Calculated properties

Within HSE, Ca3Al2P4 in C2/c is found to have a theoretical smallest direct band-gap energy E_g,dir of 1.92 eV, a D_calc of 2.47 g/cm^3 and an energy above the convex hull of competing phases of -33 meV atom⁻¹. Experimentally, Ca3Al2P4 (C2/c) has a density of 2.474 g/cm³ (monoclinic, 200 K, calculated from X-ray cell).

In₂AlP₃ in I4̄m2 was studied in HSE, where its theoretical smallest direct band-gap energy E_g,dir equals 2.10 eV and its theoretical band gap including spin-orbit coupling equals 2.06 eV.

Within r2SCANh, HgCd₅O₆ in C2/m is found to have a theoretical smallest direct band-gap energy E_g,dir of 0.25 eV, a D_calc of 9.04 g/cm^3 and an energy above the convex hull of competing phases of 41 meV atom⁻¹.

ZnBeO2 in I-42d was studied in r2SCANh, where its theoretical smallest direct band-gap energy E_g,dir equals 4.34 eV, its D_calc equals 4.96 g/cm^3 and its energy above the convex hull of competing phases equals 46 meV atom⁻¹.

Within HSE, Zn₂TeS in P3m1 is found to have a theoretical smallest direct band-gap energy E_g,dir of 1.24 eV and a theoretical band gap including spin-orbit coupling of 0.94 eV. Experiment gives ZnS0.5Te0.5 (alloy) a band gap of 2.36 eV.

Within HSE, Ba₂HfS₄ in I4/mmm is found to have a theoretical smallest direct band-gap energy E_g,dir of 1.78 eV.

Within HSE, BaTi(AsO4)2 in C2/m is found to have a theoretical smallest direct band-gap energy E_g,dir of 4.46 eV, a theoretical band gap including spin-orbit coupling of 4.44 eV, a D_calc of 4.27 g/cm^3 and an energy above the convex hull of competing phases of -26 meV atom⁻¹.

Within HSE, Ba₅In₄Te₄S₇ in Imm2 is found to have a theoretical smallest direct band-gap energy E_g,dir of 2.05 eV and a theoretical band gap including spin-orbit coupling of 1.97 eV. As measured, Ba5In4Te4S7 (Imm2) has a band gap of 2.13 eV (optical absorption edge).

Within HSE, DyTiO3Cl in C2/m (remark: 4f levels left out) is found to have a theoretical smallest direct band-gap energy E_g,dir of 5.00 eV and a theoretical band gap including spin-orbit coupling of 4.97 eV.

ZnAlAsS in R3m was studied in HSE, where its theoretical smallest direct band-gap energy E_g,dir equals 2.30 eV and its theoretical band gap including spin-orbit coupling equals 2.20 eV.

Within HSE, AgCuIn2Te2Se2 in C2 is found to have a theoretical smallest direct band-gap energy E_g,dir of 0.78 eV.

Li₃GdS₃ in P3̄1m was studied in HSE, where its theoretical smallest direct band-gap energy E_g,dir equals 3.94 eV and its theoretical band gap including spin-orbit coupling equals 3.67 eV.

Ba3As4 in Fdd2 was studied in HSE, where its theoretical smallest direct band-gap energy E_g,dir equals 1.02 eV and its theoretical band gap including spin-orbit coupling equals 1.00 eV.

GdLuI6 in R3 was studied in HSE, where its theoretical smallest direct band-gap energy E_g,dir equals 3.86 eV.

Ga₄NbO₈ in C2/m was studied in HSE, where its theoretical smallest direct band-gap energy E_g,dir equals 1.79 eV.

Within HSE, ZnInAlO₄ in Cmcm is found to have a theoretical smallest direct band-gap energy E_g,dir of 3.51 eV and a theoretical band gap including spin-orbit coupling of 3.34 eV.

stannite Cu2ZnSiTe4 in I-42m was studied in HSEsol, where its theoretical smallest direct band-gap energy E_g,dir equals 1.18 eV, its theoretical band gap including spin-orbit coupling equals 0.85 eV, its D_calc equals 5.85 g/cm^3 and its energy above the convex hull of competing phases equals -8 meV atom⁻¹. When Cu2ZnSiTe4 (I-42m) is measured, the band gap is 1.47 eV (stannite, 300 K, direct) and the density is 5.77 g/cm³ (stannite, 300 K, X-ray).

orthorhombic distrontium germanide in Pnma was studied in HSE, where its theoretical smallest direct band-gap energy E_g,dir equals 0.79 eV and its theoretical band gap including spin-orbit coupling equals 0.78 eV.

Within HSE, Ba₄Ta₂O₉ in P6₃/m is found to have a theoretical smallest direct band-gap energy E_g,dir of 5.67 eV, a D_calc of 6.60 g/cm^3 and an energy above the convex hull of competing phases of -32 meV atom⁻¹.

Ag₂MgGaF₇ weberite was studied in HSE, where its theoretical smallest direct band-gap energy E_g,dir equals 3.86 eV and its theoretical band gap including spin-orbit coupling equals 3.74 eV.

Within HSE, Ba₂LuNbO₆ in Fm3̄m is found to have a theoretical smallest direct band-gap energy E_g,dir of 4.59 eV, a theoretical band gap including spin-orbit coupling of 4.56 eV, a D_calc of 7.21 g/cm^3 and an energy above the convex hull of competing phases of -59 meV atom⁻¹.

NaNdTi2O6 in Pmn21 was studied in HSE06+D3 (remark: 4f levels left out), where its theoretical smallest direct band-gap energy E_g,dir equals 3.92 eV and its theoretical band gap including spin-orbit coupling equals 3.89 eV.

Mg2AlAsN4 in Pmn21 was studied in HSE, where its theoretical smallest direct band-gap energy E_g,dir equals 4.06 eV, its theoretical band gap including spin-orbit coupling equals 4.04 eV, its D_calc equals 3.74 g/cm^3 and its energy above the convex hull of competing phases equals 18 meV atom⁻¹.

Within r²SCAN, LiNiPt₂O₆ in C2/m is found to have a theoretical smallest direct band-gap energy E_g,dir of 1.10 eV.